Computed values

MS-B86bl predicts that C6H2Br4 in No. 14 (on the lattice of C6H2Cl4) has a theoretical band gap of 3.53 eV. Experimentally, C10H8ClN3 (P-1) has a volume of 10.36 Å³/atom (100 K, diffraction). DFT (LDA) gives C10H8ClN3 in P-1 a volume of 9.3 Å³/atom.